Calculated properties

formula; space group; system; functional; remark; result; experimental value
In₆LaLi; P4/mmm; uniaxially strained by +3% along [110], zero transverse strain; GGA-PBEsol; -; lowest optical phonon frequency at Γ (imaginary shown as negative) 46.25 cm-1; -
cuprite (red copper oxide); -; -; optB88-vdW+U; -; volume 13.0 Å3/atom; volume 12.96 Å³/atom (diffraction)
Ga₂MnSi; Fm3̄m; constrained to the Ni₂MnSi lattice; GGA-PBEsol; -; "average nearest-neighbour interatomic distance 2.433 Å; mean Ga-site bond distance (CN = 8) 2.433 Å"; -
Ga₂InO₆Sc; R3; ε_biax = -3% in the (0001) plane; GGA-PBEsol; -; ε_zz (z normal to the (0001) plane) 2.728 %; -
3C-carborundum; -; ε_biax = +2% in the (001) plane; non-SCC DFTB (tight binding); -; "total energy per atom referenced to zero strain 10.83 meV per atom; average in-plane stress (tensile positive) 7.831 GPa"; -
C₂ScTlZn; P4̄m2; 10 GPa; GGA-PBE; -; "cell length a 3.777 Å; cell parameter along the c axis 5.337 Å; volumetric mass density 7.389 g cm⁻³; average nearest-neighbour interatomic distance 2.236 Å; d_min(Sc–first shell) 2.180 Å; maximum first-shell Sc–neighbour separation r_max 2.180 Å"; -
Pt₂Zn₃; P6₃/mmc; constrained to the Pt₂Sn₃ lattice; GGA-PBEsol; -; "average nearest-neighbour interatomic distance 2.746 Å; mean distance between the Zn site and its first-shell neighbors 3.000 Å"; -
TiSi (titanium monosilicide); Cmmm; ε_biax = +3% in the (001) plane; GGA-PBEsol; -; "electronic DOS in a window of about ±0.2 eV centered on the Fermi energy 0.597 states/eV per atom; total energy per atom referenced to zero strain 16.40 meV per atom; average in-plane stress (tensile positive) 5.578 GPa"; -
CGePbSn; P3m1; -; r2SCAN meta-GGA; doubtful: it includes the strain energy of another functional's geometry; formation energy from the elements 0.79 eV atom⁻¹; -
TiO₂ (titanium(IV) oxide); P4₂/nmc; -; GGA-PBEsol; -; "lowest optical phonon frequency at Γ (imaginary shown as negative) -101.9 cm-1; ⟨ε_∞⟩ 8.084; mean long-wavelength refractive index 2.843; double refraction (n_e − n_o) -0.447"; "TiO2 (phase not stated): refractive index 2.71 (polymorph); TiO2 (rutile, P42/mnm): electronic permittivity 7.33 (low temperature), size of the birefringence 0.287 (at 589 nm)"
NbS₂ (niobium(IV) sulfide); P3̄m1; -; PBE+D3(BJ); -; "cell length a 3.317 Å; cell parameter along the c axis 5.721 Å; volumetric mass density 4.784 g cm⁻³; average nearest-neighbour interatomic distance 2.467 Å; d_min(Nb–first shell) 2.467 Å; maximum first-shell Nb–neighbour separation r_max 2.467 Å"; "NbS2 (P-3m1): a = 3.42, c = 5.938 Å (film, 293 K, synchrotron powder XRD); NbS2 (phase not stated): density 4.4 g/cm³"
Ge₂PdPt₃Si₂; Pm; -; PET-MAD-S 1.6 (machine-learned potential); -; lowest optical phonon frequency at Γ (imaginary shown as negative) 37.69 cm-1; -
KF (potassium fluoride); Fm3̄m; 8 GPa; r2SCAN meta-GGA; -; "cell length a 5.054 Å; volumetric mass density 2.989 g cm⁻³; average nearest-neighbour interatomic distance 2.527 Å; d_min(F–first shell) 2.527 Å; maximum first-shell F–neighbour separation r_max 2.527 Å; volume change -14.07 %"; "KF (NaCl type, Fm-3m) at ambient pressure: density 2.48 g/cm³ (293 K); KF (rock salt, Fm-3m) at ambient pressure: a = 5.36 Å (X-ray diffraction)"
Cu₂IrN₆Re; R3̄; -; r2SCAN meta-GGA; -; electronic DOS in a window of about ±0.2 eV centered on the Fermi energy 0.579 states/eV per atom; -
MgZn3O4; Amm2; -2.4% uniaxial strain along [010]; GGA-PBEsol; doubtful; static k value 8.8; -
YYbAl2O6; P-3m1; -; SevenNet-0 (machine-learned potential); -; formation energy from the elements -2.97 eV atom⁻¹; -
HfIr₂NiSi₄; Pm; ε_biax = +0.8% in the (010) plane; GGA-PBE; -; volume 14.9 Å3/atom; -
Hg₄SeTe₃; R3m; ε_biax = -4.5% in the (0001) plane; HSE06 hybrid DFT; -; theoretical band gap 0.00 eV; -
Ca2GaSbO6; P4/mmm; -; GGA-PBE; -; formation energy from the elements -2.07 eV atom⁻¹; -
PbS₄TiZn; R3m; -; PBE+D3(BJ); -; "electronic DOS in a window of about ±0.2 eV centered on the Fermi energy 0.475 states/eV per atom; spin polarization near the Fermi level 15.72 %; largest single-site spin moment (m_max) 0.108 μ_B"; -
CdMn₂Te₄Zn; R3m; uniaxially strained by +1.6% along [112̄0], zero transverse strain; GGA-PBE; doubtful; effective mass of electrons 0.80 m_0; -
HfZrMo4N6; P3m1; +1.6% biaxial strain in the (0001) plane; GGA-PBE; -; "cell length a 2.975 Å; cell parameter along the c axis 17.19 Å; volumetric mass density 9.294 g cm⁻³; average nearest-neighbour interatomic distance 2.220 Å; d_min(Mo–first shell) 2.198 Å; maximum first-shell Mo–neighbour separation r_max 2.233 Å"; -
gamma-aluminum trihydride; -; -4.5% biaxial strain in (010), no Poisson relaxation; HSE06@PBE; -; theoretical minimum direct band gap 4.772 eV; unstrained AlH3 (R-3c): optical gap 3.72 eV (powder, UV-vis diffuse reflectance absorption edge)
Al₅GaP₂Sb₄; Cm; +4.5% uniaxial deformation along [010]; PET-OMat-S (machine-learned potential); -; "total energy per atom referenced to zero strain 12.98 meV per atom; σ_uniaxial (tensile > 0) 3.378 GPa"; -